Calculated properties

Compound & Space group & System & Functional & Volume [Å³ per atom] & measured \\
\hline
IrNi3GeSi3 & Pm, monoclinic & +0.75% (001) biaxial strain & PET-MAD-S 1.6 (machine-learned potential) & 13.0 & - \\
NaCuPdH4 & I-4m2, tetragonal & - & PET-OMAD-S (machine-learned potential) & 9.5 & - \\
GaAl2N3 & P3m1, trigonal & +1% (0001) biaxial strain & CHGNet 0.3.0 (machine-learned potential) & 11.1 & - \\
ThReB4 & Cmmm & - & r2SCAN & 11.2 & - \\
TiTaW2Mo4 & P4/mmm & +0.75% biaxial strain in the (001) plane & EAM (force field) & 16.4 & - \\
ilmenite MgSnO3 & - & - & LDA & 11.0 & - \\
ThNi2Ge2 & I4/mmm, tetragonal & +1.5% (001) biaxial strain & PBEsol & 16.7 & - \\
Zn3SSeTe & Imm2, orthorhombic & - & PET-OMAD-S (machine-learned potential) & 23.0 & - \\
CdSb & Pbca & - & PBEsol & 28.4 & volume 28.46 Å³/atom (diffraction) \\
TiWO5 & Pmn2_1, orthorhombic & - & PET-MAD-S 1.6 (machine-learned potential) & 13.1 & - \\
PtNi3Ge2Si2 & Pm, monoclinic & pressurized to 6 GPa & PBE & 13.3 & - \\
wolframite-type ScTaO4 & - & -3% (001) biaxial strain & PBEsol & 11.1 & - \\
AuAlTe2 & P-6m2 & at 2 GPa & LDA & 27.5 & - \\
ZrReB4 & P-6m2, hexagonal & - & LDA & 9.6 & - \\
SnSi7C8 & P3m1 & +1.2% biaxial strain in the (0001) plane & r2SCAN & 11.2 & - \\
rock-salt CdTe & - & - & PBE & 28.8 & CdTe (F-43m): volume 34.01 Å³/atom (diffraction) \\